Relaxed structures from a DFT study of N on O's site in TiO2 (P42/mnm)

They can include metastable forms and reference structures, such as a clean host or a free molecule. Learned potentials proposed many of the starting structures, and made any amorphous part.

A periodic cell (NO51Ti26, charge +5), relaxed in r2SCAN with forces of up to 0.25 eV/Å left:
78
Lattice="9.1927 0 -2.9531 0 4.5963 -8.8593 4.5963 9.1927 0" pbc="T T T"
N 9.819 6.647 -10.677
O 8.718 6.018 -10.623
O 9.841 7.892 -10.408
O 10.081 12.833 -10.365
Ti 6.727 7.112 -10.344
O 8.331 10.08 -10.334
Ti 11.434 11.39 -10.27
Ti 4.731 4.568 -8.894
O 6.098 5.929 -8.928
O 7.728 7.844 -8.858
O 10.591 10.517 -8.856
O 5.986 10.602 -8.866
O 7.828 12.372 -8.885
O 12.412 12.394 -8.915
O 3.063 7.713 -8.836
Ti 4.619 9.293 -8.835
Ti 9.359 4.453 -8.73
Ti 9.026 9.288 -8.715
O 0.914 3.813 -7.466
O 8.363 5.456 -7.453
O 5.531 3.648 -7.397
O 3.786 5.427 -7.416
Ti 6.962 6.805 -7.397
O 5.435 8.239 -7.41
O 10.044 8.275 -7.423
O 3.691 10.076 -7.381
O 12.928 10.123 -7.396
Ti 11.526 11.477 -7.378
Ti 6.923 11.609 -7.439
Ti 11.469 6.932 -7.322
O 8.275 10.122 -7.327
Ti 2.714 6.843 -7.243
Ti 4.69 9.208 -5.961
O 5.99 10.621 -5.957
O 3.184 3.211 -5.924
O 7.786 3.187 -5.91
Ti 4.69 4.476 -5.869
Ti 9.158 4.499 -5.883
O 1.521 5.926 -5.88
O 6.025 5.97 -5.933
O 10.592 5.961 -5.925
O 7.793 7.786 -5.939
O 10.635 10.54 -5.904
O 3.22 7.856 -5.834
Ti 9.291 9.116 -5.847
Ti 2.366 2.143 -4.511
O 3.749 5.534 -4.476
O 8.296 5.533 -4.501
Ti 6.835 6.982 -4.5
O 8.391 0.926 -4.377
Ti 6.877 2.225 -4.39
O 0.925 3.626 -4.398
O 10.041 3.646 -4.406
O 5.475 3.656 -4.409
Ti 11.402 6.784 -4.438
O 10.079 8.245 -4.399
O 5.51 8.322 -4.429
O 8.338 10.075 -4.439
Ti 9.043 4.711 -3.079
O 3.213 3.245 -3.034
O 7.669 3.317 -2.994
Ti 4.584 4.765 -3.01
O 6.032 5.987 -2.963
O 7.802 7.791 -2.974
Ti 4.56 9.27 -3.006
O 6.072 1.348 -2.907
O 1.455 1.404 -2.943
O 10.574 5.897 -2.925
O 12.326 7.737 -2.946
O 3.169 7.808 -2.918
Ti 9.175 9.183 -2.898
Ti 2.437 2.453 -1.656
O 3.697 0.905 -1.45
O 5.378 3.698 -1.476
O 3.661 5.489 -1.474
Ti 6.966 6.891 -1.531
O 5.526 8.278 -1.505
Ti 4.491 8.858 -0.145
